DFT results

When N2 Si1 Zn1 in R3m ((0001)-plane biaxial strain: -1%) is calculated with optB88-vdW, the E_strain is 2.460 meV per atom and the average of the two in-plane principal stresses (tension taken as positive) is -3.860 GPa.
We ran PW91 on D03 Ni₃Sn and found that its N(E) within ~0.2 eV of E_F is 0.736 states/eV per atom and its mean Fermi velocity ⟨v_F⟩ is 4.503 10⁵ m/s.
We ran PET-OMat-S (machine-learned potential) on Co3 Ni1 Pd1 Pt1 in Pmm2 and found that its atomic volume is 12.6 Å³/atom.
We ran PBEsol on Fe6 Si6 Zr1 in P6/mmm (remark: not the ground state; doubtful: it includes the strain energy of another functional's geometry) and found that its E_f is -0.60 eV atom⁻¹.
When Lu1 Nb1 O4 in P2₁ is calculated with PBEsol, the ρ_calc is 7.992 g/cm3, the average nearest-neighbor distance is 2.012 Å, the lattice parameter a is 5.113 Å, the unit-cell parameter b is 5.145 Å and the cell angle beta (conventional cell) is 98.95 °.
When ordered Ga₀.₅Al₀.₅N in C2/m is calculated with r²SCAN (remark: without LO-TO splitting), the highest Γ-point phonon frequency is 751 cm⁻¹.
When Cu2Cd2N in P4/mmm is calculated with r²SCAN, the atomic volume is 15.7 Å³/atom.
When ordered W₀.₇₅Mo₀.₂₅O₃ in Pmm2 ((001) biaxial strain, ε_∥ = +2.25%, ε_⊥ = 0) is calculated with PET-MAD-S 1.6 (machine-learned potential), the E_strain is 19.55 meV per atom and the average of the two in-plane principal stresses (tension taken as positive) is 9.627 GPa.
We ran PBE+D3(BJ) on Hf2 Se3 Te3 Zr1 in P3m1 ((0001)-plane biaxial strain: -1%) and found that its calculated electronic band gap is 0.00 eV.
When SnGe2SeTe2 in Imm2 is calculated with mBJ (remark: doubtful: the gap is so narrow that the bands may be inverted), the directional harmonic mean hole mass ⟨1/m_h*⟩⁻¹ is 0.104 m_0.
When Cu2 Fe1 S4 Sn1 in Fmm2 is calculated with PBE0, the calculated electronic band gap is 1.92 eV. In the lab, Cu2 Fe1 S4 Sn1 (I-42m) shows a band gap of 1.5 eV.
When La in Im3̄m is calculated with SevenNet-l3i5 (machine-learned potential), the atomic volume is 37.5 Å³/atom. Experimentally, La (Fm-3m) has a volume of 37.13 Å³/atom (diffraction).
We ran PBE on cubic GeTe in Fm-3m and found that its isotropic Poisson ratio (VRH) is 0.170, its speed of sound (longitudinal, polycrystalline) is 4.144 km/s, its speed of sound (shear waves, polycrystal) is 2.613 km/s and its elastic Debye temperature θ_D is 285.6 K. Measurements on GeTe (R3m) find a longitudinal speed of sound of 3.3 km/s (polycrystal, resonant ultrasound spectroscopy) and a transverse speed of sound of 1.74 km/s (polycrystal, 300 K, resonant ultrasound). Measurements on GeTe (rhombohedral, R3m) find a Poisson's ratio of 0.25 (ceramic, 300 K, derived from ultrasonic sound velocities). Measurements on GeTe (trigonal, distorted NaCl, R3m) find a Debye temperature of 205 K (calorimetric, 3-D Debye fit to heat capacity, 50 K to room temperature).
When LuGaO3 in P63/mmc (-3.6% uniaxial strain along [1-100]) is calculated with MACE-MPA-0+D3(BJ) (machine-learned potential) (remark: without LO-TO splitting), the highest Γ-point phonon frequency is 676 cm⁻¹.
When Ge2 Hf1 O8 Si1 in Pmmm is calculated with LDA, the directional harmonic mean hole mass ⟨1/m_h*⟩⁻¹ is 1.666 m_0.
We ran B3PW91 on half-Heusler HfPtSn and found that its calculated electronic band gap is 1.90 eV.
We ran r²SCAN on Bi1 In3 in Fm3̄m (using the Li₃Bi cell parameters) and found that its average nearest-neighbor distance is 2.893 Å and its In-site bond length averaged over the 8 nearest neighbours is 2.893 Å.
When ScGe2BiSe5 in P3m1 is calculated with rev-vdW-DF2, the lattice parameter a is 3.905 Å, the c is 17.14 Å, the ρ_calc is 5.827 g/cm3 and the average nearest-neighbor distance is 2.695 Å.
We ran PBEsol on Ni5 Pt1 Si3 in Amm2 ((001)-plane biaxial strain: -1.2%) (remark: doubtful) and found that its lattice parameter a is 3.030 Å, its unit-cell parameter b is 10.61 Å, its c is 6.422 Å and its distance from platinum to the furthest atom in its first coordination sphere is 2.403 Å.
When B4 Co1 Fe2 Ni1 in Pm ((100) biaxial strain, ε_∥ = -1.5%, ε_⊥ = 0) is calculated with MACE-MPA-0 (machine-learned potential), the E_strain is 6.507 meV per atom and the average of the two in-plane principal stresses (tension taken as positive) is -9.257 GPa.
We ran PBEsol on TaSi3C3Sn in Pmm2 (on the lattice of GeSi3C3Sn) and found that its calculated electronic band gap is 0.00 eV.
We ran PBEsol on Cd2 Zr1 in P6₃/mmc (using the TiCd₂ cell parameters) and found that its average nearest-neighbor distance is 2.855 Å and its Zr-site bond length averaged over the 16 nearest neighbours is 3.245 Å.
We ran PBE on CuZnO2 in P-4m2 and found that its elastic stiffness constant C33 is 137.7 GPa, its elastic stiffness constant C44 is 44.58 GPa, its isotropic Poisson ratio (VRH) is 0.409, its speed of sound (longitudinal, polycrystalline) is 5.454 km/s, its speed of sound (shear waves, polycrystal) is 2.138 km/s and its elastic Debye temperature θ_D is 314.8 K.
When Al1 Au1 Se2 in P6₃/mmc is calculated with PBE (remark: without LO-TO splitting), the highest Γ-point phonon frequency is 372 cm⁻¹.